## PtLaSbO6 (P312)
DFT (PBEsol) results
volume: 13.8 Å³/atom

## CdClI (P2_1/m), +2.4% uniaxial strain along [001]
rev-vdW-DF2 results
volume: 31.9 Å³/atom

## Sn3CdPb2S6 (C2/m)
WC results
volume: 24.3 Å³/atom

## MnAg3Sc3Se8 (R-3m)
DFT (PBEsol) results
volume: 21.9 Å³/atom

## Al6MoNb (P4/mmm), -3% uniaxial strain along [001]
HSEsol results
volume: 14.8 Å³/atom

## TiSSe (I2_12_12_1), -1% uniaxial strain along [010]
PET-MAD-S 1.6+D3(BJ) (machine-learned potential) results
volume: 26.1 Å³/atom

## CaTiPt6 (P4/mmm)
DFT (PBEsol) results
volume: 15.5 Å³/atom

## Zr3Sr2O8 (C2/m), at 8 GPa
rigid-ion Morse (force field) results
volume: 14.8 Å³/atom

## Zr7HfC4N (R3m)
MS-PBEl results
volume: 15.7 Å³/atom

## CdSrH4F8 (F222)
SevenNet-0+D3(BJ) (machine-learned potential) results
volume: 11.5 Å³/atom

## AlPt4Ti5 (P4/mmm)
hybrid DFT (HSE06) results
volume: 15.7 Å³/atom

## Bi2CF2 (P-3m1)
SevenNet-0 (machine-learned potential) results
volume: 17.8 Å³/atom

## MgS (F-43m)
DFT (LDA) results
volume: 21.9 Å³/atom
expt.: MgS (Fm-3m): volume = 17.61 Å³/atom (diffraction)

## Ir4Nb3HfCa2 (C222), at 6 GPa
PET-OMat-S (machine-learned potential) results
volume: 20.4 Å³/atom

## FeMn (Pm-3m)
PET-OMat-S (machine-learned potential) results
volume: 11.1 Å³/atom

## Cu5Pt4Co3 (P3m1)
EAM (force field) results
volume: 12.7 Å³/atom

## CrTiAs (P-62m)
DFT (r2SCAN) results
volume: 13.9 Å³/atom

## hcp Lu, +1.5% uniaxial strain along [11-20]
DFT (r2SCAN) results
volume: 29.2 Å³/atom
expt.: unstrained Lu (P63/mmc): volume = 29.69 Å³/atom (diffraction)

## stannite ZnCu2SiTe4 (I-42m), +0.8% biaxial strain in the (001) plane
optB88-vdW results
volume: 28.3 Å³/atom

## CrPt2Cd (P4/mmm)
MACE-MPA-0 (machine-learned potential) results
volume: 16.0 Å³/atom

## Al3Ga3As2Sb4 (P3m1)
PET-OMAD-S (machine-learned potential) results
volume: 26.9 Å³/atom

## GaNiY2 (P4/mmm)
SG4 results
volume: 20.4 Å³/atom

## beta-oxygen (O), at 1 GPa
HSE06+D3 results
remark: doubtful: the pseudopotential, basis or grid may have caused an error
volume: 16.5 Å³/atom

## Ba2CoLiN (P4/mmm)
PET-OMat-S (machine-learned potential) results
volume: 24.7 Å³/atom